Computed values

[vdW-DF] BiSeCl (bismuth selenochloride) (space group #160): volume = 34.1 Å³ per atom
[DFT-PBEsol] BaScSe2F (space group P4/mmm): bulk modulus = 67 GPa
[DFT-PBEsol] Ti3C2Ge (space group P63/mmc): resistivity from phonons at 300 K (in the basal plane) = 13.90 μΩ cm, resistivity from phonons at 300 K (along c) = 19.36 μΩ cm, electron-phonon coupling constant λ = 0.247, electrons' mean free path at 300 K = 11.06 nm [experiment: resistivity = 28 μΩ cm (MAX phase, 300 K, residual resistivity ratio 5.6), resistivity = 26 μΩ cm (295 K)]
[optB88-vdW] Pd5Sn (space group R32): density of states within about 0.2 eV of the Fermi level = 0.644 states/eV per atom
[DFT-PBEsol] BaScAgS2Se (space group Cmcm), at 3 GPa (remark: doubtful): static dielectric constant = 22.5
[MS0] Sr₃Hf₃Sb₂P₄ (space group #2): calculated band gap = 0.00 eV
[rVV10] alpha-tungsten hexachloride, at 8 GPa: calculated band gap = 1.10 eV
[BLYP] NaRhF6 (space group R-3): net magnetic moment = 0.25 μB per atom
[DFT-r2SCAN] MgTi₅ (space group #187), at 15 GPa: calculated band gap = 0.00 eV
[PET-MAD-S 1.6 (machine-learned potential)] ScAlN2 (space group P2/m): formation energy = -1.77 eV per atom
[PET-OMat-S (machine-learned potential)] NiCu₂Sn₂ (space group #187): elastic constant C44 = 39.91 GPa, Poisson's ratio (Hill average) = 0.311, longitudinal speed of sound in a polycrystal = 4.435 km/s, transverse speed of sound in a polycrystal = 2.323 km/s, elastic Debye temperature = 302.5 K
[DFT-PBEsol] ZnAlAsSe (space group #160), -1% biaxial strain in the (0001) plane: energy relative to the unstrained cell = 2.367 meV/atom, mean in-plane stress, positive in tension = -1.487 GPa
[PET-MAD-S 1.6 (machine-learned potential)] KAuSe₂ (space group #127), -1% biaxial strain in the (100) plane (remark: without LO-TO splitting): highest zone-center phonon frequency = 226 cm⁻¹ [experiment: unstrained KAuSe2 (P4/mbm): highest zone-centre phonon = 231 cm⁻¹ (far-infrared absorption)]
[rev-vdW-DF2] Zr2PdAl3 (space group R-3m): lowest optical phonon at the zone centre (negative if imaginary) = 110.8 cm⁻¹
[TASK] Cd₃ZnS₃Te (space group #160): mean electron effective mass = 0.20 electron masses
[B3LYP+SOC] Ag₂HgSiS₂Se₂ (space group #5): calculated smallest direct gap = 1.479 eV